DFT results

Crystal & Symmetry & System & Theory & Remark & Result & experiment \\
\hline
AgLi2PS4 & I-42m & - & PET-OMat-S (machine-learned potential) & without LO-TO splitting & highest phonon wavenumber at q = 0 (without LO–TO splitting) 510 cm-1 & - \\
Ge-III & - & - & LDA & - & V/N 20 Å^3/atom & volume 20.45 Å³/atom (diffraction) \\
GaAl$_{4}$N$_{5}$ & Imm2, #44 & - & r²SCAN & doubtful & conduction-band effective mass 0.38 m0 & - \\
Mo2RuIr5Al4 & I4/mmm & - & GGA-PBEsol & without LO-TO splitting & highest phonon wavenumber at q = 0 (without LO–TO splitting) 383 cm-1 & - \\
YAlO$_{3}$ & Imma, #74 & -3% uniaxial strain along [100] & GGA-PBEsol & - & E(ε) − E(0) 10.17 meV per atom; uniaxial stress (tension positive) -10.97 GPa & - \\
GeIBr$_{2}$ & C2/m, #12 & - & MS1 & doubtful & conduction-band effective mass 1.21 m0 & - \\
In$_{4}$NP$_{2}$Bi & Pmm2, #25 & - & r²SCAN & - & mass per unit volume 6.061 g cm⁻³; average nearest-neighbor distance ⟨d$_{NN}$⟩ 2.475 angstrom; unit-cell parameter a 4.010 angstrom; lattice constant b 4.120 angstrom; unit cell dimension c 12.34 angstrom; average first-shell bond length around the In site 2.432 angstrom & - \\
anti-ThCr2Si2-type Gd$_{2}$BiO$_{2}$ & - & +2% biaxial strain in the (001) plane & SCAN+rVV10 & - & average DOS within approximately ±0.2 eV of the Fermi level 0.127 states/eV per atom; electron spin polarization in an energy window around E$_{F}$ -2.22 %; maximum local spin moment 6.841 μ_B & - \\
BaSr$_{2}$Ca$_{2}$O$_{5}$ & C2/m, #12 & - & HISS+SOC & - & calculated smallest direct gap 5.249 eV & - \\
zircon-type LuVO$_{4}$ & I4$_{1}$/amd, #141 & at 6 GPa & PET-OMat-S (machine-learned potential) & - & V/N 13 Å^3/atom & LuVO4 (I41/amd) at ambient pressure: volume 12.80 Å³/atom (298 K, diffraction) \\
In4BAs2PSb2 & Cm & - & PET-MAD-S 1.6+D3(BJ) (machine-learned potential) & - & formation energy per atom -0.1 eV atom⁻¹ & - \\
TaNi5 & Cmmm & - & AM05 & doubtful: it includes the strain energy of another functional's geometry & formation energy per atom -0.3 eV atom⁻¹ & - \\
otavite (CdCO3) & R-3c & at 4.5 GPa & PET-OMAD-S (machine-learned potential) & without LO-TO splitting & highest phonon wavenumber at q = 0 (without LO–TO splitting) 1404 cm-1 & CdCO3 (R-3c) at ambient pressure: highest zone-centre phonon 1393 cm⁻¹ (powder, Raman at ambient conditions) \\
NbMoCu & P4/nmm & - & PET-OMat-S (machine-learned potential) & - & G$_{VRH}$ 54.48 GPa; Hill Young's modulus E$_{H}$ 149.0 GPa; single-crystal elastic constant C11 253.2 GPa; single-crystal elastic constant C12 150.2 GPa; single-crystal elastic constant C13 152.0 GPa; single-crystal elastic constant C33 271.7 GPa & - \\
V2MoFe & F-43m & - & r²SCAN & doubtful; without LO-TO splitting & highest phonon wavenumber at q = 0 (without LO–TO splitting) 284 cm-1 & - \\
SiO$_{2}$ & Cc, #9 & +0.8% biaxial strain in the (010) plane & GGA-PBEsol & - & static relative permittivity 4 & unstrained SiO2 (phase not stated): static permittivity 3.9 \\
Pt$_{4}$Ge$_{4}$TeS$_{3}$ & R3, #146 & - & r²SCAN & doubtful & conduction-band effective mass 0.46 m0 & - \\
InScGe$_{2}$O$_{7}$ & C2, #5 & on the lattice of YScGe2O7 & GGA-PBEsol & - & lowest zone-centre optic mode frequency (negative when imaginary) 61.41 cm-1; average high-frequency dielectric constant 4.001; directionally averaged long-wavelength refractive index 2.000 & - \\
GeSi3C3Sn & Amm2 & - & HISS & without LO-TO splitting & highest phonon wavenumber at q = 0 (without LO–TO splitting) 796 cm-1 & - \\
AlPS$_{4}$ & I222, #23 & - & r²SCAN0 & - & calculated smallest direct gap 4.783 eV & - \\
K2Li2TiSe4 & C222 & on the lattice of K2Li2TiTe4 & r²SCAN & without LO-TO splitting & highest phonon wavenumber at q = 0 (without LO–TO splitting) 375 cm-1 & - \\
Ni$_{3}$In$_{2}$Ge & P6/mmm, #191 & - & LDA & - & formation energy per atom -0.2 eV atom⁻¹ & - \\
Sc$_{2}$RuIn & P4/mmm, #123 & at 4.5 GPa & r²SCAN & - & (V − V$_{0}$)/V$_{0}$ -4.068 % & - \\
Ta$_{3}$In & P4/mmm, #123 & -2.4% biaxial strain in the (100) plane & r²SCAN & - & unit cell dimension c 6.206 angstrom; mass per unit volume 14.90 g cm⁻³; average nearest-neighbor distance ⟨d$_{NN}$⟩ 2.861 angstrom; minimum first-shell coordination distance d$_{min}$ of Ta 2.836 angstrom; d$_{max}$ from Ta to its first coordination shell 3.527 angstrom; strain component in the direction normal to (100) 2.805 % & - \\